First-principles data

[PET-OMAD-S (machine-learned potential)] rhombohedral ordered Zn0.5Hg0.5Te in R3m, No. 160, +1% biaxial strain in the (0001) plane: mean atomic volume = 31.6 Å³/atom
[MACE-MPA-0 (machine-learned potential)] orthorhombic CdIn2Se4 in Ama2, No. 40: mean atomic volume = 30.6 Å³/atom
[PW91] rhombohedral CuNiSeTe in R3m, No. 160, at 12 GPa: mean atomic volume = 16.4 Å³/atom
[DFT (PBE)] ScGaO3 in R32: mean atomic volume = 11.0 Å³/atom
[r2SCAN+rVV10] hexagonal CuO in P63/mmc, No. 194, at 2 GPa: mean atomic volume = 11.7 Å³/atom [experiment: CuO (C2/c) at ambient pressure: volume = 10.13 Å³/atom (diffraction)]
[r2SCAN+D3(BJ)-ATM] wurtzite ZnO in P63mc, +1.6% uniaxial strain along [1-100]: mean atomic volume = 11.8 Å³/atom [experiment: unstrained ZnO (P63mc): volume = 11.80 Å³/atom (diffraction)]
[DFT (PBEsol)] hexagonal ordered Pd2Ge0.5Sn0.5 in P-6m2, No. 187: mean atomic volume = 15.6 Å³/atom
[GFN1-xTB (tight binding)] rhombohedral ordered Ge0.2Si0.8C in R3m, No. 160: mean atomic volume = 11.5 Å³/atom
[PET-OMat-S (machine-learned potential)] orthorhombic Na5LiS6 in Amm2, No. 38, -0.75% biaxial strain in the (001) plane: mean atomic volume = 21.8 Å³/atom
[revTPSS] CsPbClI2 in Pmmm: mean atomic volume = 44.4 Å³/atom
[MACE-MPA-0 (machine-learned potential)] Cd2CrO4 in I4/mmm: mean atomic volume = 12.2 Å³/atom
[DFT (PBE)] tetragonal Pb3Ti2O7 in I4/mmm, No. 139: mean atomic volume = 13.8 Å³/atom
[PET-OMat-S (machine-learned potential)] cubic MnTe in Fm-3m, No. 225, at 3 GPa: mean atomic volume = 22.7 Å³/atom [experiment: MnTe (P63/mmc) at ambient pressure: volume = 25.25 Å³/atom (diffraction)]
[WC] trigonal Zn3S2Te in P3m1, No. 156: mean atomic volume = 22.0 Å³/atom
[DFT (PBEsol)] HfZr2TiO8 in I-42m, +1.5% uniaxial strain along [100]: mean atomic volume = 10.9 Å³/atom
[DFT (PBEsol)] dhcp Al, at 6 GPa: mean atomic volume = 15.3 Å³/atom [experiment: Al (Fm-3m) at ambient pressure: volume = 16.60 Å³/atom (diffraction)]
[PET-OMAD-S (machine-learned potential)] trigonal GeSi2 in P3m1, No. 156: mean atomic volume = 20.8 Å³/atom
[SevenNet-l3i5 (machine-learned potential)] trigonal Pb3HfZr2O9 in P3m1, No. 156, +1.5% biaxial strain in the (0001) plane: mean atomic volume = 15.3 Å³/atom
[r2SCAN+D4] In2PAs in I-42d: mean atomic volume = 26.8 Å³/atom
[DFT-LDA] trigonal MgCdZn2O4 in P3m1, No. 156: mean atomic volume = 12.4 Å³/atom
[PET-OMat-S (machine-learned potential)] rhombohedral NbSi4C5 in R3m, No. 160: mean atomic volume = 11.3 Å³/atom
[DFT (PBEsol)] monoclinic Se in C2/m, No. 12, at 4 GPa: mean atomic volume = 20.7 Å³/atom [experiment: Se (P21/c) at ambient pressure: volume = 29.25 Å³/atom (150 K, diffraction)]
[r2SCAN+rVV10] monoclinic Sc3InAl2N6 in C2, No. 5, -3% uniaxial strain along [001]: mean atomic volume = 10.4 Å³/atom
[DFT (PBE)] orthorhombic Ba4MgZnAs4 in I222, No. 23, -0.75% biaxial strain in the (001) plane: mean atomic volume = 31.7 Å³/atom